Simulation summary

1. Fe2PtNi9 (P4/mmm), -2% uniaxial strain parallel to [100]: PET-OMat-S (machine-learned potential) volume 11 Å³/atom
2. Y3ScCu4 (Im-3m), biaxial ε∥ = +3%, (001) plane: GGA-PBE mean in-plane stress, positive in tension 3.514 GPa
3. La2S2Te (I4/mmm), 2 GPa: GGA-PBEsol (remark: doubtful) mean electron mass 0.39 m_e
4. CdZn4S5 (I-4m2), biaxial ε∥ = +2%, (110) plane: GGA-PBE mean electron mass 0.16 m_e
5. TaW3Mo2N6 (P3m1), -1.6% biaxial strain in the (0001) plane: r²SCAN volume 10 Å³/atom
6. calcium fluoride (CaF2) (Pmc21): PBE+D3(BJ) calculated band gap 6.2 eV; vs observed: CaF2 (Fm-3m): band gap 12.0 eV
7. MgZnO2 (R-3m), biaxial ε∥ = +1.5%, (0001) plane: GGA-PBE lattice constant a 3.083 Å, lattice constant c 29.47 Å, density 4.998 g/cm³, mean distance to the nearest neighbour 2.153 Å, shortest distance from Zn to its first shell of neighbours 2.174 Å, longest distance from Zn to its first shell of neighbours 2.184 Å
8. h-BN (P63/mmc), -1.5% biaxial strain in the (0001) plane: rev-vdW-DF2 energy relative to the unstrained cell 14.26 meV/atom, mean in-plane stress, positive in tension -17.37 GPa
9. PtIn2 (Fm-3m), biaxial ε∥ = -1%, (001) plane: GGA-PBE volume 22 Å³/atom; vs observed: unstrained PtIn2 (Fm-3m): volume 21.37 Å³/atom (diffraction)
10. Cd2V2O7 (C2/m): GGA-PBEsol hole mass (harmonic mean over directions) 1.972 m_e
11. Ag3LiS2 (Ibam), -1.5% uniaxial strain parallel to [100]: vdW-DF calculated smallest direct gap 1.944 eV
12. GeSi2N4 (Imma), biaxial ε∥ = +0.8%, (001) plane: SevenNet-0 (machine-learned potential) volume 9 Å³/atom
13. zinc gallium selenide (ZnGa2Se4) (I-4), cell parameters taken from CdGa2Se4: r²SCAN mean distance to the nearest neighbour 2.453 Å, mean distance from the Zn site to its 4 nearest neighbours 2.521 Å
14. PtPd3CuAl3 (P4mm), -3.6% biaxial strain in the (100) plane, other dimensions held: GGA-PBE density of states within about 0.2 eV of the Fermi level 0.330 states/eV per atom, mean in-plane stress, positive in tension -14.33 GPa
15. Na2Si2O5 (Ccc2), +1% biaxial strain in the (001) plane: GLLB-SC (remark: doubtful) hole mass (harmonic mean over directions) 5.106 m_e
16. Pb2ZrHfO6 (Fm-3m): GGA-PBE mean electron mass 0.28 m_e